First-principles data

## TaMnRuAl [F-43m]
vdW-DF-cx results
net magnetic moment μ: 0.23 μB per atom

## Sr₃MnVO₇ [Amm2]
r²SCAN results
net magnetic moment μ: 0.33 μB per atom

## L10 NiFe [P4/mmm]
PBE results
net magnetic moment μ: 1.63 μB per atom
expt.: Fe0.5Ni0.5 (alloy, Fm-3m): saturation moment per atom = 1.56 μB (single crystal, 300 K, disordered, volume magnetization)

## KCu2NiF7 [C2/c]
r²SCAN results
net magnetic moment μ: 0.00 μB per atom

## LuDyFe₄ [F4̄3m], +2.4% biaxial (001) strain at constant perpendicular cell length
SCAN results
net magnetic moment μ: 0.47 μB per atom

## ZrCr6GaSn5 [P-6m2]
PBE results
net magnetic moment μ: 0.00 μB per atom

## dhcp Co
PBE results
net magnetic moment μ: 1.64 μB per atom
expt.: Co (phase not stated): saturation moment per atom = 1.71 μB (ground state)

## YFeCu [Imma]
PBE results
net magnetic moment μ: 0.43 μB per atom

## L10 CoPt, FM
PBEsol results
net magnetic moment μ: 1.11 μB per atom
expt.: CoPt (P4/mmm): net moment = 1.2 μB/atom

## Fe₃Co [Cmmm], -0.8% [100] uniaxial strain
PBEsol results
net magnetic moment μ: 2.21 μB per atom
expt.: unstrained Fe3Co (phase not stated): saturation moment per atom = 2.5 μB (approximate peak value of Fe-Co alloys near this composition)

## Cu₂NiInF₇ [Imma]
PBE+U results
net magnetic moment μ: 0.00 μB per atom

## Mg3FeSi2O8 [Pmc21]
PBEsol results
net magnetic moment μ: 0.29 μB per atom

## VNbO₄ [Cmmm], -0.5% equibiaxial strain in (100)
PBE results
net magnetic moment μ: 0.31 μB per atom

## Ba2RuTaO6 [Fm-3m]
optB88-vdW results
net magnetic moment μ: 0.10 μB per atom

## 1T-VTe2 [P-3m1]
PW91 results
net magnetic moment μ: 0.21 μB per atom

## SrCoO3 [Pm-3m], on the lattice of SrSnO3
PBE results
net magnetic moment μ: 0.67 μB per atom
expt.: unstrained SrCoO3 (cubic perovskite, Pm-3m): saturation moment per atom = 0.5 μB